With r2SCAN+D4, we obtain for strontium pyroantimonate weberite a theoretical bandgap of 2.30 eV. When it is measured, the band gap is 4.3 eV (orthorhombic, powder, UV-vis diffuse reflectance). With HSE06+D3(BJ), we obtain for monoclinic W2MoS6 (Cm) (ε_biax = -1.2% in the (001) plane) a theoretical minimum direct energy gap of 2.019 eV, a ΔE vs. the undeformed cell of 3.008 meV per atom and a mean biaxial stress (tension positive) of -2.473 GPa. With hybrid DFT (HSE06), we obtain for tetragonal HfZr2Cu (P4/mmm) a N(E) within ~0.2 eV of EF of 0.578 states/eV per atom and a mean Fermi speed of 3.186 10⁵ m/s. With HISS, we obtain for B11 TiAg (P4/nmm) (+2.4% uniaxial strain along [110]) a volume of 17.3 Å³/atom. As measured, unstrained TiAg (P4/mmm) has a volume of 17.17 Å³/atom (diffraction). With PBEsol+D3(BJ), we obtain for tetragonal K2GaH5 (P4/mmm) a compression modulus of 24 GPa. With r2SCAN+D4, we obtain for tetragonal AgZn2InO4 (I-42m) a ΔHf of -1.31 eV atom⁻¹. With DFT (r2SCAN), we obtain for SrCu3O4 (Cmmm) (-1.5% uniaxial strain along [010]) a volume of 13.2 Å³/atom. Calculations on orthorhombic Ga2AlN2P (Imm2) with DFT (r2SCAN) yield a volume of 13.7 Å³/atom. With DFT (r2SCAN), we obtain for Pd3Ge (Pm-3m) a density ρ of 11.01 g/cc, a mean nearest-neighbor separation of 2.754 angstrom, a unit cell dimension a of 3.895 angstrom and a ⟨d⟩ from the Ge site to its 12 NNs of 2.754 angstrom. With r2SCAN+SOC, we obtain for Sr5Mg (P-6m2) a N(E) within ~0.2 eV of EF of 1.314 states/eV per atom. With optB88-vdW, we obtain for orthorhombic ScIrGa2 (Cmcm) a N(E) within ~0.2 eV of EF of 0.614 states/eV per atom. Calculations on MgTa2O6 (C2/m) with MACE-MPA-0 (machine-learned potential) yield a modulus of rigidity (Hill average) of 50.07 GPa, a VRH Young's modulus of 129.9 GPa, a Hill-averaged Poisson ratio of 0.297, a longitudinal wave speed cL in a polycrystal of 4.994 km/s, a speed of sound (shear waves, polycrystal) of 2.681 km/s and a θD from the mean sound velocity of 381.3 K. Calculations on orthorhombic bismuth oxysulphide (Bi2O2S) (Pnnm) with OFR2 yield a ΔHf of -1.05 eV atom⁻¹. With BEEF-vdW, we obtain for Ta2CoAl3 (R-3m) (at 2.5 GPa) a N(E) within ~0.2 eV of EF of 0.807 states/eV per atom. With DFT (r2SCAN), we obtain for rhombohedral K2NaAg3Sb2 (R-3m) a directional harmonic mean hole mass ⟨1/mh*⟩⁻¹ of 0.730 mₑ. With DFT (r2SCAN), we obtain for Sn4Te3Se (C2) a ⟨d⟩ from the Sn site to its 6 NNs of 3.206 angstrom. Calculations on rhombohedral ordered CoPSe0.75S0.25 (R3) with DFT (PBEsol) (remark: doubtful: two programs disagree under PBEsol) yield a conduction-band effective mass of 3.17 mₑ. Calculations on rhombohedral CsRb2InCl6 (R3) with PET-OMat-S (machine-learned potential) yield a modulus of rigidity (Hill average) of 5.28 GPa, a VRH Young's modulus of 13.98 GPa, a c11 of 23.04 GPa, a c12 of 13.68 GPa, a c13 of 7.82 GPa and a c33 of 17.42 GPa. Calculations on rhombohedral Na2LiRhCl6 (R3) (-0.8% [0001] uniaxial strain) with DFT (r2SCAN) yield a strain averaged over the two transverse directions of 0.125 %. Calculations on tetragonal Ti2Pt2NiCuAl2 (P-4m2) with SevenNet-l3i5 (machine-learned potential) (remark: doubtful: it relaxed to a cell whose proportions differ from the given one's by over 8%) yield a volume of 14.4 Å³/atom. With DFT (r2SCAN), we obtain for tetragonal BaAuSiGe2 (I4mm) a c-axis resistivity scaling figure of merit (ρ0λ) of 54.72 10⁻¹⁶ Ω m². Calculations on Cd4SSe3 (P-4m2) with DFT (LDA) (remark: doubtful: it includes the strain energy of another functional's geometry) yield a ΔHf of -0.57 eV atom⁻¹. Calculations on triclinic ordered AlTeBr0.25Cl0.25I0.5 (P1) with vdW-DF3-opt1 yield a volume of 34.1 Å³/atom. With GFN1-xTB (tight binding), we obtain for tetragonal ordered PbS0.25Se0.5Te0.25 (P4/mmm) (ε_biax = +1% in the (001) plane) a volume of 26.9 Å³/atom.